PBEsol gives B2 PdBe [Pm-3m] a resistivity at 300 K of a square wire 8 nm wide of 24.2 μΩ cm.
r2SCAN predicts that Ag₆GaZn [Fm3̄m, no. 225] has a density of 9.73 g/cm³, an energy above competing phases of 39 meV/atom, a cohesive energy of 2.67 eV/atom and a states at Fermi level of 0.29 per eV per atom.
PBEsol gives NaCo(CO3)2 [R-3] a net magnetic moment of 0.0 μB per atom.
r2SCAN predicts that F₄O₄Sr₃W [P4̄3m, no. 215] has a formation energy of -3.5 eV per atom.
r2SCAN predicts that Ac₂O₄Zn [Cmce, no. 64] has a volume of 15 Å³ per atom.
r2SCAN+rVV10 predicts that Nb2InC MAX phase [P63/mmc] has a share of sunlight that a flat surface absorbs of 48 %, a plasmonic quality −ε1/ε2 at 633 nm of 0.00 and a reflectance at 633 nm of 46 %.
HSE06 gives Ag₄BrI₃ [Pm3̄m, no. 221] a calculated least direct gap of 3.08 eV.
In the lab, AgAlS2 (chalcopyrite, I-42d) shows a density of 3.94 g/cm³. r2SCAN+rVV10 gives AgAlS2 [R3m] a density of 4.53 g/cm³, an energy above competing phases of 69 meV/atom and a cohesive energy of 4.10 eV/atom.
r2SCAN+rVV10 predicts that SrZnSnS4 [Ama2] has a formation energy of -1.2 eV per atom.
When Li2O2 (P63/mmc) is measured, the bulk modulus is 94.77 GPa (powder, synchrotron XRD in a diamond anvil cell to 57 GPa). r2SCAN gives lithium peroxide [P6̄2m, no. 189] a bulk modulus of 82 GPa.
perturbation theory (r2SCAN) gives GaHKSb [P3m1, no. 156] (temperature: 300, bands: hse06, carriers: electrons, doping: 19) an electronic permittivity, as AMSET was given it of 8.0.
r2SCAN, of the electrons alone, at long wavelengths predicts that NaBe4P3 [P4/mmm] has a birefringence of 0.386 and a refractive index of 2.776.